Calculated properties

- Al3B5N8 (space group Pmm2), at 1 GPa: DFT (LDA) calculated bandgap 2.67 eV
- InGa2PAs2 (space group I-4m2, no. 119): DFT (LDA) calculated bandgap 0.32 eV
- TiGeC2 (space group P63mc, no. 186), ε_biax = +0.8% in the (0001) plane: DFT (LDA) calculated bandgap 1.13 eV
- vacancy-ordered double perovskite Cs2TeCl6, under 3 GPa pressure: WC calculated bandgap 2.24 eV [expt.: Cs2TeCl6 (Fm-3m) at ambient pressure: optical gap = 2.51 eV (powder, optical absorption edge)]